Calculations on TiV$_3$ in #65 with r2SCAN yield a max. atomic moment of 1.08 Bohr magnetons, a magnetisation μ$_{0M}$ of 0.00 T, an abs(P(E$_F$)) of 0.00 % and a min(E$_{non}$-FM) − E$_{FM}$ of -34 meV per magnetic atom.
With r²SCAN+U, we obtain for ordered Zr$_{0.5}$Ti$_{0.5}$F$_3$ in #225 a max. atomic moment of 1.38 Bohr magnetons, a magnetisation μ$_{0M}$ of 0.00 T and a min(E$_{non}$-FM) − E$_{FM}$ of -3 meV per magnetic atom.
With r2SCAN, we obtain for HfZr3C2 in P-3m1 a max. atomic moment of 0.06 Bohr magnetons, a magnetisation μ$_{0M}$ of 0.00 T, an abs(P(E$_F$)) of 0.00 % and a min(E$_{non}$-FM) − E$_{FM}$ of -5 meV per magnetic atom.
With r2SCAN, we obtain for ScMn$_6$Ge$_6$ in #191 a max. atomic moment of 2.42 Bohr magnetons, a magnetisation μ$_{0M}$ of 0.00 T, an abs(P(E$_F$)) of 0.00 % and a min(E$_{non}$-FM) − E$_{FM}$ of -15 meV per magnetic atom. In experiments on it, the ordered moment is 1.94 μB (for Mn, 300 K, neutron powder diffraction).
Calculations on Mg2VF6 in P42/mnm with r²SCAN+U (remark: the magnetic order is undecided) yield a max. atomic moment of 2.28 Bohr magnetons, a magnetisation μ$_{0M}$ of 0.34 T and a min(E$_{non}$-FM) − E$_{FM}$ of 0.0 meV per magnetic atom.
Calculations on TiNi6Cu in P4/mmm with r2SCAN yield a max. atomic moment of 0.40 Bohr magnetons, a magnetisation μ$_{0M}$ of 0.25 T, an abs(P(E$_F$)) of 61 % and a min(E$_{non}$-FM) − E$_{FM}$ of 22 meV per magnetic atom.
Calculations on Zr$_2$NiAl$_3$ in #166 with r2SCAN yield a max. atomic moment of 0.44 Bohr magnetons, a magnetisation μ$_{0M}$ of 0.00 T, an abs(P(E$_F$)) of 0.00 % and a min(E$_{non}$-FM) − E$_{FM}$ of -21 meV per magnetic atom.
With r2SCAN, we obtain for L21 Co$_2$HfAl a max. atomic moment of 1.18 Bohr magnetons, a magnetisation μ$_{0M}$ of 0.00 T, an abs(P(E$_F$)) of 0.00 % and a min(E$_{non}$-FM) − E$_{FM}$ of -37 meV per magnetic atom. In the lab, it shows a saturation moment per atom of 0.205 μB.
With r2SCAN, we obtain for WRh$_2$Zn in #225 (remark: the magnetic order is undecided) a max. atomic moment of 0.32 Bohr magnetons, a magnetisation μ$_{0M}$ of 0.21 T, an abs(P(E$_F$)) of 24 % and a min(E$_{non}$-FM) − E$_{FM}$ of 1 meV per magnetic atom.
Calculations on Gd3ZnAlS7 in P63 with r2SCAN (remark: the magnetic order is undecided) yield a max. atomic moment of 6.98 Bohr magnetons, a magnetisation μ$_{0M}$ of 0.00 T and a min(E$_{non}$-FM) − E$_{FM}$ of -1 meV per magnetic atom.
With r2SCAN, we obtain for Sr$_3$NpO$_6$ in #148 (remark: the magnetic order is undecided) a max. atomic moment of 1.04 Bohr magnetons, a magnetisation μ$_{0M}$ of 0.00 T and a min(E$_{non}$-FM) − E$_{FM}$ of 0.0 meV per magnetic atom.
With r2SCAN, we obtain for TbFe4B in P6/mmm (remark: 4f moments left out) a max. atomic moment of 2.79 Bohr magnetons, a magnetisation μ$_{0M}$ of 1.24 T, an abs(P(E$_F$)) of 11 % and a min(E$_{non}$-FM) − E$_{FM}$ of 25 meV per magnetic atom.
Calculations on CaMnSnO$_4$ in #74 with r²SCAN+U yield a max. atomic moment of 4.09 Bohr magnetons, a magnetisation μ$_{0M}$ of 0.00 T and a min(E$_{non}$-FM) − E$_{FM}$ of -8 meV per magnetic atom.
With r²SCAN+U, we obtain for Cr2GeO6 in P42/mnm a max. atomic moment of 1.87 Bohr magnetons, a magnetisation μ$_{0M}$ of 0.55 T, an abs(P(E$_F$)) of 100 % and a min(E$_{non}$-FM) − E$_{FM}$ of 33 meV per magnetic atom.
Calculations on YMnGe in #62 with r²SCAN+rVV10 yield a max. atomic moment of 3.82 Bohr magnetons, a magnetisation μ$_{0M}$ of 0.00 T, an abs(P(E$_F$)) of 0.00 % and a min(E$_{non}$-FM) − E$_{FM}$ of -78 meV per magnetic atom.
Calculations on ZnCoFe4O8 in R3m with r²SCAN+U yield a max. atomic moment of 3.97 Bohr magnetons, a magnetisation μ$_{0M}$ of 1.01 T and a min(E$_{non}$-FM) − E$_{FM}$ of -124 meV per magnetic atom. When Co0.5Zn0.5Fe2O4 (alloy, Fd-3m) is measured, the saturation moment per atom is 0.8286 μB (nanostructure, 4 K, VSM to 10 T).